Calculated properties

crystal & symmetry & system & functional & remark & result & observed \\
\hline
Mg3S2Te & No. 71 & - & DFT-HSE06 & - & calculated smallest direct gap 1.666 eV & - \\
Hg2MgO3 & No. 36 & - & SevenNet-l3i5 (machine-learned potential) & without LO-TO splitting & top optical phonon 498 cm⁻¹ & - \\
CsAuSe2 & No. 127 & at 0.5 GPa & GW (G₀W₀@r2SCAN) & - & calculated band gap 2.2 eV & - \\
Pt2NiCoAl6 & No. 156 & - & r2SCAN+rVV10 & - & density of states within about 0.2 eV of the Fermi level 0.335 states/eV per atom & - \\
Sc2Pt6B & No. 225 & - & HSE12s & - & calculated band gap 0.0 eV & - \\
PdAl2 & No. 225 & - & MS-B86bl & - & volume 17 Å³ per atom & - \\
Cu3Au-type TiPt3 & - & +0.5% uniaxial strain along [001] & rMS-RPBEl & doubtful & density of states within about 0.2 eV of the Fermi level 0.359 states/eV per atom & - \\
Mg2PbHg4Se7 & R3m & at 4 GPa & DFT-HSE06 & - & change in volume -7.039 % & - \\
Mo2Ir3Co3 & No. 6 & +1.5% uniaxial strain along [100] & mTASK & doubtful & density of states within about 0.2 eV of the Fermi level 0.463 states/eV per atom; spin polarisation near the Fermi level 1.43 %; largest spin moment on one atom 1.790 μB & - \\
Cd4HgS5 & R-3m & on the lattice of Pb4HgS5 & vdW-DF & - & density of states within about 0.2 eV of the Fermi level 0.383 states/eV per atom & - \\
bcc sulfur(VI) fluoride & - & at 8 GPa & r2SCAN+D3(BJ) & doubtful: the pseudopotential, basis or grid may have caused an error & volume 11 Å³ per atom & SF6 (C2/m) at ambient pressure: volume 12.64 Å³/atom (diffraction) \\
C24H16N2 & No. 14 & - & HSE06+D3(BJ) & - & calculated smallest direct gap 2.387 eV; hole mass (harmonic mean over directions) 3.059 m_e & - \\
Pt5ZnAl2 & No. 65 & on the lattice of Ni5ZnAl2 & AM05 & - & density of states within about 0.2 eV of the Fermi level 0.121 states/eV per atom & - \\
Ni3Ga & No. 139 & - & r2SCAN+rVV10 & - & volume 11 Å³ per atom & - \\
sodium hexafluorozirconate(IV) (Na2ZrF6) & No. 162 & - & DFT-PBEsol & - & elastic constant C33 69.35 GPa; elastic constant C44 35.35 GPa; Poisson's ratio (Hill average) 0.278; longitudinal speed of sound in a polycrystal 4.767 km/s; transverse speed of sound in a polycrystal 2.642 km/s; elastic Debye temperature 363.4 K & - \\
WMo8 & No. 139 & - & PET-OMat-S (machine-learned potential) & - & shear modulus (Hill average) 114.8 GPa; Young's modulus (Hill average) 298.9 GPa; elastic constant C11 443.1 GPa; elastic constant C12 156.9 GPa; elastic constant C13 156.4 GPa; elastic constant C33 443.4 GPa & - \\
AgIn5 & No. 140 & - & HSE12 & doubtful & density of states within about 0.4 eV of the Fermi level 0.309 states/eV per atom & - \\
Ti2AuNiCu2In2 & No. 115 & - & DFT-PBEsol & - & elastic constant C33 168.4 GPa; elastic constant C44 81.98 GPa; Poisson's ratio (Hill average) 0.361; longitudinal speed of sound in a polycrystal 4.618 km/s; transverse speed of sound in a polycrystal 2.152 km/s; elastic Debye temperature 291.3 K & - \\
V6AgAu & No. 200 & - & PET-MAD-S 1.6 (machine-learned potential) & - & energy of formation 0.1 eV per atom & - \\
W3As4 & I4/mmm & - & DFT-PBEsol & without LO-TO splitting & top optical phonon 239 cm⁻¹ & - \\
AgAuZnSiS4 & No. 82 & +2% biaxial strain in the (001) plane, other dimensions held & optB88-vdW & - & mean electron mass 0.16 electron masses & - \\
dimercury difluoride (HgF) & No. 139 & - & GW (G₀W₀@HSE06) & - & calculated smallest direct gap 4.676 eV & - \\
Li3VO4 & P2/c & -2% uniaxial strain along [010] & DFT-HSE06 & - & lattice constant a 5.028 Å; lattice constant b 5.696 Å; lattice constant c 4.906 Å; density 3.403 g/cm³; mean distance to the nearest neighbour 1.856 Å; shortest distance from V to its first shell of neighbours 1.716 Å & - \\
MnFe2Si & No. 225 & +3% biaxial strain in the (001) plane & MS-B86bl & - & density of states within about 0.2 eV of the Fermi level 0.473 states/eV per atom; mean Fermi velocity 1.896 10⁵ m/s; spin polarisation near the Fermi level 97.20 %; largest spin moment on one atom 2.543 μB; mean in-plane stress, positive in tension 7.786 GPa & - \\
Ag2SnCl6 & No. 148 & - & mTASK & doubtful & hole mass (harmonic mean over directions) 3.198 m_e & - \\
Ga6N4PAs & No. 156 & - & optB88-vdW & - & volume 15 Å³ per atom & - \\
Al2TaNbO8 & P2 & - & DFT-PBEsol & - & onset of strong absorption (10 per μm) 3.813 eV; reflectance at 589 nm 17.02 %; refractive index at 589 nm 2.405; extinction coefficient at 589 nm 0.000; refractive index at 193 nm 1.767; extinction coefficient at 193 nm 0.975 & - \\
Gd2Li2In & No. 127 & - & DFT-r2SCAN & - & net moment 3.3 μB per atom & - \\
manganese monogermanide (MnGe) & No. 191 & - & PET-OMat-S (machine-learned potential) & - & bulk modulus 128 GPa & MnGe (cubic B20, P213): bulk modulus 106 GPa (powder, neutron diffraction under pressure) \\
CaPtAl2 & Cmcm & - & PET-OMat-S (machine-learned potential) & - & shear modulus (Hill average) 35.96 GPa; Young's modulus (Hill average) 90.86 GPa; Poisson's ratio (Hill average) 0.263; longitudinal speed of sound in a polycrystal 4.337 km/s; transverse speed of sound in a polycrystal 2.458 km/s; elastic Debye temperature 299.0 K & - \\
LiVPtHg & No. 216 & - & r2SCAN+rVV10 & - & volume 15 Å³ per atom & - \\
Hf5Co & No. 65 & - & PBEsol+DMFT & - & largest lasting moment of a d shell in the paramagnet 0.230 μB; largest instantaneous moment of a d shell 1.482 μB; mass enhancement of the quasiparticles 1.057 & - \\